First-principles data

When CsNaTl2W2O8 (P-3m1) is calculated with HSE06 hybrid DFT, the calculated band gap Eg is 5.25 eV.
We ran HSE06 with spin-orbit coupling on Lu4Nb3O16Ta (P2, no. 3) and found that its calculated band gap Eg is 5.20 eV.
When CrF2 (chromium difluoride) (P42/mmc, no. 131) is calculated with r²SCAN+U, the calculated band gap Eg is 3.67 eV.
When BiMgNa (F-43m, no. 216) is calculated with HSE06 hybrid DFT, the calculated band gap Eg is 0.55 eV.
When AlBi2K3 (Ibam, no. 72) is calculated with HSE06 hybrid DFT, the calculated band gap Eg is 0.83 eV.
We ran GGA-PBEsol on Br3I9La4 (P1, no. 1) and found that its calculated band gap Eg is 2.32 eV.
We ran r2SCAN meta-GGA on Be2Co8Fe3Si3 (Pm-3m, no. 221) and found that its calculated band gap Eg is 0.00 eV.
We ran HSE06+D3 on F2H2MgO4S (Pnma, no. 62) and found that its calculated band gap Eg is 8.26 eV.
When K2AgVSe4 (Fddd) is calculated with HSE06 hybrid DFT, the calculated band gap Eg is 1.92 eV.
We ran HSE06 hybrid DFT on CaC2-type barium acetylide and found that its calculated band gap Eg is 2.87 eV.
We ran r2SCAN meta-GGA on NbFeGe (P-62m) and found that its calculated band gap Eg is 0.00 eV.
Experiment gives LaYS3 (P21/m) a band gap of 2.0 eV (at an unstated temperature). We ran HSE06 hybrid DFT on LaYS3 (Fddd) and found that its calculated band gap Eg is 2.69 eV.